Simulation summary

formula & space group & system & theory & remark & result & experiment \\
\hline
Ga₄Al₃Sb₇ & R3m & neutral Ga-on-Sb antisite (site 7 of 7), 42-atom supercell, referenced to the pure elements & r2SCAN+rVV10 & doubtful: it includes the strain energy of another functional's geometry & E_form 1.92 eV & - \\
In₂PBr & Pmn2₁ & atomically thin sheet, 1 ML & PBE+D3(BJ) & - & ΔE_f -0.29 eV atom⁻¹ & - \\
In₅NP₂As₂ & R3m & - & PBE & - & a 4.156 angstrom; lattice constant c 51.13 angstrom; density 5.210 g/cc; mean nearest-neighbour (NN) spacing 2.489 angstrom; minimum interatomic distance 2.188 angstrom & - \\
AuIn₄ & C2/m & (100)-oriented surface, 6.1 Å thin film & r2SCAN+rVV10 & - & electron work function 4.04 eV & - \\
Mn₈Ru₄Si₃Ge & P-43m & - & rev-vdW-DF2 & doubtful: the average over energy may be far from the value at the Fermi level itself, and can even change the other way & spin polarization near the Fermi level 69.44 % & - \\
In₂CTe & R3m & (11-20)-oriented surface, 5.9 Å thin film & PET-MAD-S 1.6 (machine-learned potential) & - & surface formation energy 0.67 J/m^2 & - \\
Ge2InSbTe5 & P3m1 & Bi substituting for Te (site 3 of 5), 1 in 20 & r2SCAN & doubtful: it includes the strain energy of another functional's geometry & energy of substitution 0.66 eV & - \\
SrMg₂N₂ & P-3m1 & neutral Mg-site vacancy, 30-atom supercell, referenced to the pure elements & PBE & - & E_form 3.80 eV & - \\
CdPbSn₂Cl₈ & - & atomically thin sheet & PBE & - & electron affinity χ 4.08 eV & - \\
Cd4S3Se & P3m1 & neutral S vacancy (site 3 of 3), 32-atom cell & LDA & - & calculated width of the largest electronic gap close to E_F 1.021 eV; calculated highest occupied to lowest unoccupied eigenvalue gap 1.021 eV & - \\
rock-salt silicon carbide & Fm-3m & - & r2SCAN+rVV10 & - & average volume per atom 8.1 A^3/atom & SiC (R3m): volume 10.33 Å³/atom (diffraction) \\
HfSiC₂ & R3m & (11-20)-oriented surface, 9.8 Å thin film & PBEsol & - & valence band maximum below the vacuum level 3.78 eV & - \\